DFT (r2SCAN) predicts that tetragonal titanium tantalum molybdenum sulfide Ti2TaMo2S2 (No. 139) has a heat of formation of -0.89 eV atom⁻¹. DFT (r2SCAN) gives trigonal gallium aluminum antimonide GaAlSb2 (No. 156) a heat of formation of -0.24 eV atom⁻¹. DFT (r2SCAN) gives orthorhombic lithium copper zirconium sulfide LiCuZrS3 (No. 36) a heat of formation of -1.38 eV atom⁻¹. DFT (r2SCAN) gives tetragonal rubidium uranium titanium oxide Rb2UTiO6 (No. 129) a heat of formation of -2.94 eV atom⁻¹. DFT (r2SCAN) gives tetragonal WOBr3 (No. 136) a heat of formation of -1.10 eV atom⁻¹. As measured, WOBr3 (phase not stated) has a formation enthalpy of -527 kJ/mol (single crystal). r2SCAN+rVV10 predicts that monoclinic sodium beryllium fluoride NaBeF3 (No. 15) has a heat of formation of -3.36 eV atom⁻¹. DFT (PBEsol) predicts that dolomite-type BaTiB2O6 (No. 148) has a heat of formation of -2.88 eV atom⁻¹. DFT (r2SCAN) gives tetragonal barium holmium manganese oxide BaHoMn2O6 (No. 123) a heat of formation of -2.75 eV atom⁻¹. r2SCAN+rVV10 predicts that tetragonal niobium vanadium telluride Nb5VTe4 (No. 123) has a heat of formation of -0.38 eV atom⁻¹. DFT (r2SCAN) predicts that tetragonal LuPO4 (No. 121) has a heat of formation of -3.16 eV atom⁻¹. Measurements on LuPO4 (I41/amd) find a formation enthalpy of -1956 kJ/mol (powder, 298.15 K, oxide-melt solution calorimetry). r2SCAN+rVV10 gives cubic radium iodide RaI2 (No. 225) a heat of formation of -2.03 eV atom⁻¹. PBE0 gives rock-salt LiF a heat of formation of -3.07 eV atom⁻¹. Experiment gives LiF (Fm-3m) a formation enthalpy of -146.3 kcal/mol (rock-salt). r2SCAN+rVV10 gives rhombohedral AgCs2P3O9 (No. 146) a heat of formation of -2.18 eV atom⁻¹. r2SCAN+rVV10 gives orthorhombic Cs2Br3Cl3 (No. 26) a heat of formation of -1.28 eV atom⁻¹. HSE06+D3 predicts that monoclinic indium selenide In2Se3 (No. 5) has a heat of formation of -0.63 eV atom⁻¹. As measured, In2Se3 (phase not stated) has a formation enthalpy of -82 kcal/mol, or -0.711 eV/atom (298 K). DFT (r2SCAN) predicts that hexagonal barium copper germanide BaCuGe (No. 194) has a heat of formation of -0.41 eV atom⁻¹. r2SCAN+rVV10 predicts that cotunnite (PbCl2) (Pnma) has a heat of formation of -1.46 eV atom⁻¹. In the lab, it shows a formation enthalpy of -85.9 kcal/mol (single crystal, 298 K, emf). hybrid DFT (HSE06) predicts that orthorhombic copper magnesium gallium telluride CuMgGaTe3 (No. 20) has a heat of formation of -0.61 eV atom⁻¹. DFT (r2SCAN) predicts that trigonal magnesium niobium oxide MgNb2O6 (No. 147) has a heat of formation of -2.90 eV atom⁻¹. In experiments on MgNb2O6 (Pbcn), the formation enthalpy is -2576 kJ/mol (powder, DSC heat of reaction of MgO with Nb2O5). r2SCAN+rVV10 gives Bi2InSe4I (R3m) a heat of formation of -0.52 eV atom⁻¹. DFT (PBEsol) predicts that tetragonal intermetallic BaMg2Cd2 (No. 139) has a heat of formation of -0.21 eV atom⁻¹. DFT (r2SCAN) gives V5CN4 (P-6m2) a heat of formation of -1.12 eV atom⁻¹. r2SCAN+rVV10 gives Ruddlesden-Popper PbBa2O4 a heat of formation of -2.29 eV atom⁻¹. r2SCAN+rVV10 gives orthorhombic TlH3S2 (No. 51) a heat of formation of -0.18 eV atom⁻¹.